{"formula": "Hg3MgSeTe3(11-20)", "sg": "R3m", "case": "slab thickness = 6.8 Å", "xc": "WC", "electron affinity [eV]": 3.9}
{"formula": "O8SiSrV2(10-10)", "sg": "P-3", "case": "slab thickness = 4.6 Å", "xc": "HSE06", "valence band maximum below the vacuum level [eV]": 8.3}
{"formula": "Cu6PdPt5", "sg": "P2/m", "xc": "r²SCAN", "N(E) within ~0.4 eV of E_F [states/eV per atom]": 0.965}
{"formula": "Au2IrMg3(110)", "sg": "P4/mmm", "case": "slab thickness = 13.4 Å", "xc": "HSE06", "remark": "doubtful: it includes the strain energy of another functional's geometry", "surface energy [J m-2]": 1.3}
{"formula": "β-MgMoO4", "measured": "band gap = 4.97 eV (single crystal, optical absorption edge)", "xc": "HSE06", "theoretical largest gap near E_F [eV]": 5.147, "theoretical energy gap between occupied and unoccupied states [eV]": 5.147}
{"formula": "CNTa2(11-20)", "sg": "P-6m2", "case": "slab thickness = 7.4 Å", "xc": "PET-OMAD-S (machine-learned potential)", "surface energy [J m-2]": 2.9}
{"formula": "Y3NiIn3Si2", "sg": "P31m", "case": "neutral Ni-on-In antisite, 27-atom cell", "xc": "PBEsol", "N(E) within ~0.4 eV of E_F [states/eV per atom]": 0.456}
{"formula": "Ba7Ca", "sg": "Fm-3m", "xc": "HSE06", "N(E) within ~0.4 eV of E_F [states/eV per atom]": 1.416}
{"formula": "AlMg3O8ScSi", "sg": "Cm", "xc": "r²SCAN", "formation energy referenced to the Cm phases of Mg3Sc2SiO8 and Mg3Al2SiO8 [meV per atom]": 26.21}
{"formula": "Bi2La6Zn", "sg": "P-62m", "case": "Al_Zn, Al doping level: 25%", "xc": "PBEsol", "N(E) within ~0.4 eV of E_F [states/eV per atom]": 1.276}
{"formula": "NiAgAl2", "sg": "Fm-3m", "xc": "PET-OMat-S (machine-learned potential)", "cell volume per atom [Å^3/atom]": 14}
{"formula": "BiLu2O2(101)", "sg": "I4/mmm", "case": "slab thickness = 3.6 Å", "measured": "bulk BiLu2O2 (ThCr2Si2 type, I4/mmm): band gap = 0 eV (a metal, no gap)", "xc": "r2SCAN+D3(BJ)-ATM", "theoretical bandgap [eV]": 0.0}
{"formula": "HfS6Zr2", "sg": "R-3", "xc": "DSH", "theoretical largest gap near E_F [eV]": 1.949, "theoretical energy gap between occupied and unoccupied states [eV]": 1.949}
{"formula": "La2AsSe", "sg": "P4/mmm", "case": "(110) surface, 9.1 Å film", "xc": "PBEsol", "remark": "doubtful", "E_vac − E_F [eV]": 2.9}
{"formula": "OSrTeZn(11-20)", "sg": "P63mc", "case": "slab thickness = 10.4 Å", "xc": "HISS", "theoretical bandgap [eV]": 3.5}
{"formula": "Cd3Hg2MgTe6", "sg": "C2", "xc": "r²SCAN", "unit-cell parameter a [angstrom]": 6.537, "b-axis length [angstrom]": 19.66, "cell length c [angstrom]": 6.550}
{"formula": "α-Mn2O3", "sg": "Ia-3", "case": "neutral V_Mn (site 1 of 2), supercell size: 40 atoms", "measured": "Mn2O3 (Ia-3): band gap = 1.4 eV (film, optical absorptance)", "xc": "optB86b-vdW+U", "theoretical largest gap near E_F [eV]": 0.531, "theoretical energy gap between occupied and unoccupied states [eV]": 0.531}
{"formula": "Ge3Si12Sn", "sg": "Cm", "case": "neutral V_Si (site 3 of 12), supercell size: 48 atoms", "xc": "r²SCAN", "mean radial displacement of the defect's first coordination shell (positive outward) [angstrom]": -0.566, "maximum atomic displacement in the host lattice [angstrom]": 2.197}
{"formula": "GeMoZr", "sg": "Pnma", "xc": "r2SCAN-L", "remark": "doubtful: it includes the strain energy of another functional's geometry", "E_f [eV atom⁻¹]": -0.6}
{"formula": "CoSn2", "sg": "I4/mcm", "case": "Zr_Co, 1-in-8 replacement", "xc": "HSE06", "N(E) within ~0.4 eV of E_F [states/eV per atom]": 0.376}
{"formula": "C2RuU2(001)", "sg": "I4/mmm", "case": "slab thickness = 18.5 Å", "xc": "LDA", "magnetic moment per atom [μ_B/atom]": 0.1}
{"formula": "Hf6NO(11-20)", "sg": "R-3", "case": "slab thickness = 11.0 Å", "xc": "HISS", "N(E) within ~0.2 eV of E_F [states/eV per atom]": 0.492}
{"formula": "CrRu3", "sg": "Imm2", "case": "neutral V_Cr, 36-atom cell, Cr-rich growth conditions", "xc": "HSE06", "remark": "doubtful: it includes the strain energy of another functional's geometry", "defect formation energy [eV]": 1.2}
{"formula": "GaRu3Ti2", "sg": "P4/mmm", "xc": "PBEsol", "remark": "without LO-TO splitting", "highest Γ-point phonon frequency [cm^-1]": 347}